First-principles data

W₃Au in Pm3̄n, no. 223, +1.6% axial strain in the [111] direction by DFT-r2SCAN → volume 16.1 Å³ per atom
Sn₂SiGe₅C₂ in Cm, no. 8, biaxial ε∥ = -1%, (001) plane by DFT-r2SCAN → distance from Sn to its farthest first-shell neighbor 2.671 Å, strain along the (001) plane normal 0.757 %
LuAuAg in I4mm, no. 107 by DFT-PBEsol (remark: without LO-TO splitting) → highest optical phonon frequency at Γ 150 1/cm
Ti2Co3Ga in R-3m by DFT-PBEsol → volume 12.4 Å³ per atom
CoAlCl₆ in C2/m, no. 12 by SCAN+rVV10 → calculated bandgap energy 2.22 eV
TaNi₂Al₅ in I4/mmm, no. 139, pressure: 6 GPa by PBEsol+DMFT → largest persistent d-electron local moment in the paramagnet 0.034 μ_B, largest instantaneous d-electron local moment 0.908 μ_B, quasiparticle mass enhancement factor m*/mb 1.048
CO₂ in Pbcn, no. 60, pressure: 4 GPa by r2SCAN+D3(BJ) → volume 11.4 Å³ per atom [measured: CO2 (Pa-3) at ambient pressure: volume = 14.82 Å³/atom (150 K, diffraction)]
Ti₄AuIn₃ in P4/mmm, no. 123 by DFT-PBEsol → bulk modulus B0 117 GPa
Y₃CuAg₂Mg₃ in P6̄2m, no. 189 by DFT-r2SCAN → ρ 5.024 g/cc, nearest-neighbor distance averaged over all atoms 2.895 Å, a 7.648 Å, lattice parameter c 4.038 Å, ⟨d⟩ from the Mg site to its 6 NNs 2.951 Å
Pt₃Ni₅ in I4̄m2, no. 119, lattice fixed to that of Pt₃Pd₅ by PBEsol+DMFT → largest persistent d-electron local moment in the paramagnet 0.623 μ_B, largest instantaneous d-electron local moment 1.081 μ_B, quasiparticle mass enhancement factor m*/mb 2.672
Ni₂Ge in P4/nmm, no. 129, biaxial ε∥ = -1%, (001) plane by MS0 (remark: doubtful: the average over energy may be far from the value at the Fermi level itself, and can even change the other way) → density of states within about 0.2 eV of the Fermi energy 0.291 states/eV per atom
Sc₄Sb₂PTe in P4/mmm, no. 123 by PET-OMAD-S (machine-learned potential) (remark: without LO-TO splitting) → highest optical phonon frequency at Γ 260 1/cm
Sn2SSe3 in Cm by r2SCAN+D3(BJ) → formation energy -0.36 eV/atom
LiIrS2 in P-3m1 by DFT (LDA) → calculated bandgap energy 1.05 eV
Si8Ge3C3Sn2 in Pm, at 1.5 GPa by DFT (LDA) → density of states within about 0.4 eV of the Fermi energy 0.122 states/eV per atom
VFe2 in I4/mmm by SevenNet-0 (machine-learned potential) → C44 86.35 GPa, Poisson's ratio (Voigt–Reuss–Hill average) 0.392